compound; space group; system; method; volume per atom [Å³ per atom]; experimental value
Mg2Y6Ga3Si; I4mm; -1.6% biaxial strain in the (001) plane; DFT-r2SCAN; 23.7; -
NbCr2C2; R-3m; -; DFT-r2SCAN; 10.5; -
Ti2Mo2S5Te3; P3m1; -; r2SCAN+D3(BJ)-ATM; 21.5; -
V3Sn; P4/mmm; -; BEEF-vdW; 15.5; V3Sn (Pm-3n): volume 15.23 Å³/atom (diffraction)
SrAsH; P21/m; -; DFT-r2SCAN; 22.4; -
Ba3SrHf2Se6S2; C2; -; DFT-PBEsol; 31.2; -
MgPb2I6; C2/m; -; rVV10; 40.6; -
Ti2CuAl2; I4mm; -; DFT-PBEsol; 14.7; -
RbNaIn2Br4; P2/m; -; DFT-PBEsol; 34.2; -
PtAu2; P-3m1; -; DFT-r2SCAN; 16.7; -
Sr2Au2ZnSi5; Amm2; +1% uniaxial strain along [100]; mBEEF; 19.6; -
GaAl3PNAs2; Cm; -; rSCAN; 18.5; -
ZnZr3O; Pm-3m; -; DFT-HSE06; 17.1; -
LaRuRh2B; P4/mmm; -; MACE-MPA-0 (machine-learned potential); 15.6; -
MnP-type NiSi; -; +1.5% uniaxial strain along [010]; DFT-PBEsol; 11.8; unstrained NiSi (Pnma): volume 12.10 Å³/atom (diffraction)
ThNCl; R-3m; -; DFT-r2SCAN; 22.9; -